Calculated properties

ordered W0.5Mo0.5Si2 [P2], +4.5% strain applied along the [100] axis by GGA-PBEsol → lattice parameter a 4.780 Å, b 6.507 Å, cell length c 7.907 Å, density ρ 7.943 g/cm3, average nearest-neighbour interatomic distance 2.541 Å, minimum first-shell coordination distance d_min of Si 2.529 Å
RbF [P63/mmc] by MACE-MPA-0 (machine-learned potential) → bulk modulus B0 24 GPa; vs lab value: RbF (NaCl structure, Fm-3m): bulk modulus 26.2 GPa (298 K, adiabatic)
TiGeSiN4 [Pm] by GGA-PBE (remark: doubtful: it includes the strain energy of another functional's geometry) → formation energy -0.68 eV per atom
KLaZr2O6 [Pmm2] by GGA-PBEsol → average volume per atom 14.1 Å³ per atom
SnSiTe, nanosheet by r²SCAN → electronic density of states near the Fermi level (within about 0.2 eV) 0.403 states/eV per atom
La2CdMoO6 [R-3], -2% biaxial strain in the (0001) plane by MACE-MPA-0 (machine-learned potential) → E_strain 9.240 meV/atom, mean biaxial stress (tension positive) -5.161 GPa
BN (boron nitride), nanosheet by GGA-PBE (remark: doubtful) → average electron effective mass 0.95 mₑ
Ni20B6Sn3 [Fm-3m], +1.5% strain applied along the [111] axis by GGA-PBEsol → average volume per atom 10.2 Å³ per atom; vs lab value: unstrained Ni20B6Sn3 (Fm-3m): volume 10.26 Å³/atom (diffraction)
GaB3N2P2 [Imm2], +0.8% (010) biaxial strain by GFN1-xTB (tight binding) (remark: without LO-TO splitting) → highest-frequency Γ mode without LO–TO splitting 1196 cm-1
TiGeO4 [Pmn21] by GGA-PBEsol → formation energy -2.47 eV per atom
MnSnTa2O8 [C2/m], +2.4% (100) biaxial strain by PET-OMat-S (machine-learned potential) → average volume per atom 15.5 Å³ per atom
InAlPSb [R3m], +3% biaxial strain in the (0001) plane by LDA → average volume per atom 27.6 Å³ per atom